Simulation summary

Calculations on a (100)-oriented Ca3GaAl2Sb surface [Imm2, orthorhombic] (6.5 Å slab) with DFT (LDA) yield a vacuum work function of 3.66 eV.
With DFT (r2SCAN), we obtain for As on the Sn site in ordered Sn0.1Si0.9 [R3m, rhombohedral] (1 in every 4 substituted) an a-axis lattice constant of 3.911 Å, a c lattice constant of 47.85 Å, an avg. dopant–NN distance (4 neighbors) of 2.426 Å and a relative change in volume per atom of -1.555 %.
Calculations on a (100)-oriented YPd2Sb2 surface [P4/nmm, tetragonal] (6.7 Å slab) with r2SCAN+rVV10 (remark: doubtful: it includes the strain energy of another functional's geometry) yield a surface energy σ of 0.95 J m-2.
Calculations on NiO8ICl [R3] with r2SCAN+rVV10 yield a total magnetic moment per atom of 0.18 μ_B/atom.
With PBE0@PBE, we obtain for a (100)-oriented SiO2 surface [P21, monoclinic] (13.1 Å slab) a calculated smallest valence-to-conduction band gap at the same k-point of 4.232 eV. As measured, bulk SiO2 (P42/mnm) has an optical gap of 8.75 eV (single crystal, 290 K, optical absorption threshold).
With DFT (PBE), we obtain for a (010)-oriented V2HfTa2C5 surface [Imm2, orthorhombic] (4.4 Å slab) a density of states within about 0.2 eV of the Fermi energy of 0.453 states/eV per atom.
Calculations on ZrWTi2C4 [R-3m, rhombohedral] with r2SCAN+rVV10 yield a density of states within about 0.2 eV of the Fermi energy of 0.241 states/eV per atom.
With DFT (PBE), we obtain for the (001) surface of SrMgO2 [Pnma] (5.7 Å film) a surface energy σ of 0.91 J m-2.
With PBE+D3(BJ), we obtain for a freestanding sheet of HfZrSe2Te2 [Pm, monoclinic] (2 ML) a mean nearest-neighbour distance of 2.735 Å, a vertical distance between the top and bottom atoms of 9.788 Å and an average interlayer spacing of 6.384 Å.
Calculations on the (100) surface of TiGeO4 [Imm2] (3.7 Å film) with DFT (PBEsol) yield an electron affinity (EA) of 4.33 eV.
Calculations on ordered Cd0.25Hg0.75Se [P-43m, cubic] with WC yield a polycrystalline shear modulus in the Voigt-Reuss-Hill approximation of 11.61 GPa, a Young's modulus (Voigt–Reuss–Hill average) of 32.53 GPa, a mixing energy relative to HgSe and CdSe in the F-43m structure of 3.983 meV per atom, a speed of sound (shear waves, polycrystal) of 1.258 km s⁻¹ and a Debye temperature from elastic wave velocities of 137.8 K.
Calculations on O on the Cl site in ZrPCl [P3m1, trigonal] (1-in-9 doping, with +2.4% equibiaxial strain parallel to (0001)) with HSE03 yield a calculated maximum bandgap in the neighbourhood of the Fermi energy of 1.970 eV, a calculated E_LUMO − E_HOMO of 0.000 eV and a maximum spin magnetic moment on a single atom of 0.116 μ_B.